Simulation summary

| crystal | symmetry | experiment | theory | remark | result |
|---|---|---|---|---|---|
| Sc$_{2}$GeBr$_{2}$ | No. 166 | - | HSE06 | - | computed lowest direct bandgap 1.06 eV |
| barium tantalum oxide Ba$_{3}$Ta$_{2}$O$_{8}$ | No. 166 | - | r2SCAN | - | computed lowest direct bandgap 5.28 eV |
| Ca$_{2}$H$_{2}$Te | No. 164 | - | HSE06 | - | computed lowest direct bandgap 2.77 eV |
| thallium niobium selenide Tl$_{3}$NbSe$_{4}$ | No. 217 | - | HSE06 | - | computed lowest direct bandgap 2.61 eV |
| corundum-type Mg$_{4}$Ta$_{2}$O$_{9}$ | - | - | r2SCAN | - | computed lowest direct bandgap 4.85 eV |
| Hg$_{4}$Se$_{3}$S$_{5}$O$_{28}$ | No. 1 | - | HSE06+D3 | - | computed lowest direct bandgap 4.02 eV; density ρ 4.87 g/cc; formation energy with respect to competing phases 69 meV atom⁻¹ |
| NaLiAgTaS$_{4}$ | No. 23 | - | HSE06 | - | computed lowest direct bandgap 2.70 eV |
| Na3TlI4 | Cmcm | - | HSE06 | - | computed lowest direct bandgap 2.79 eV |
| KHo(CO$_{3}$)$_{2}$ | No. 15 | - | HSE06 | 4f levels left out | computed lowest direct bandgap 6.28 eV |
| perovskite lanthanum tungsten nitride | - | smallest direct gap 2.2 eV (powder) | HSE06 | - | computed lowest direct bandgap 2.21 eV |
| Cs4S5 | Cm | - | HSE06 | - | computed lowest direct bandgap 2.63 eV |
| ThN2H2 | P-3m1 | - | r2SCAN+rVV10 | - | computed lowest direct bandgap 3.05 eV |
| Ca4Bi2Te | Pbam | - | HSE06 | - | computed lowest direct bandgap 0.96 eV |
| copper aluminum disulfide (CuAlS$_{2}$) | No. 8 | CuAlS2 (I-42d): band gap 3.5 eV (optical absorption and thermoreflectance); CuAlS2 (chalcopyrite, I-42d): density 3.47 g/cm³ | HSE06+D3 | - | computed lowest direct bandgap 2.31 eV; density ρ 3.58 g/cc; formation energy with respect to competing phases 62 meV atom⁻¹ |
| TlSc$_{2}$AsS$_{2}$ | No. 164 | - | r2SCAN | - | computed lowest direct bandgap 1.45 eV |
| Sb2Se2S | R-3m | Sb2Se2S (alloy, Pnma): band gap 1.25 eV (nanostructure, optical absorption) | HSE06 | - | computed lowest direct bandgap 0.31 eV |
| sodium yttrium indium bromide NaYIn$_{2}$Br$_{6}$ | No. 14 | - | HSE06 | - | computed lowest direct bandgap 3.91 eV |
| CsK4F5 | I4/m | - | HSE06 | - | computed lowest direct bandgap 7.28 eV |
| sodium cobalt iridium sulfide Na$_{2}$CoIrS$_{4}$ | No. 164 | - | HSE06 | - | computed lowest direct bandgap 1.77 eV |
| Ra$_{3}$Y$_{2}$O$_{5}$Se | No. 123 | - | HSE06 | - | computed lowest direct bandgap 3.53 eV |
| bromide of Millon's base (Hg$_{2}$NBr) | - | - | HSE06 | - | computed lowest direct bandgap 2.47 eV |
| TaTe$_{2}$I$_{2}$ | No. 2 | - | HSE06 | - | computed lowest direct bandgap 1.09 eV |
| Sr$_{3}$GeO$_{5}$ | No. 130 | - | HSE06 | - | computed lowest direct bandgap 4.63 eV |
| LiGe$_{2}$N$_{3}$ | No. 9 | LiGe2N3 (Cmc21): band gap 3.9 eV (powder, diffuse reflectance) | r2SCAN | - | computed lowest direct bandgap 2.72 eV |
| CsNbO3 | R-3 | - | r2SCAN+rVV10 | - | computed lowest direct bandgap 3.95 eV |
| lutetium magnesium hafnium nitride LuMgHfN$_{3}$ | No. 44 | - | HSE06 | - | computed lowest direct bandgap 2.09 eV |
| zircon-type scandium vanadate | No. 141 | optical gap 3.49 eV (77 K, lowest band of the luminescence excitation spectrum) | HSE06 | - | computed lowest direct bandgap 4.17 eV |
| LaNbO4 | I41/a | LaNbO4 (C2/c): optical gap 4.35 eV (from a fit that allows for excitons, at an unstated temperature, by diffuse reflectance, on a powder) | r2SCAN | - | computed lowest direct bandgap 4.76 eV |
| CsAcTe2 | R-3m | - | HSE06 | - | computed lowest direct bandgap 2.89 eV |
| terbium scandium nickel antimonide TbSc$_{2}$Ni$_{3}$Sb$_{3}$ | No. 119 | - | r2SCAN | 4f levels left out | computed lowest direct bandgap 0.33 eV |
| NaGe2N3 | Cmc21 | - | HSE06 | - | computed lowest direct bandgap 0.77 eV |
| HgInIO$_{6}$ | No. 150 | - | HSE06+D3 | - | computed lowest direct bandgap 1.86 eV; density ρ 7.67 g/cc; formation energy with respect to competing phases -45 meV atom⁻¹ |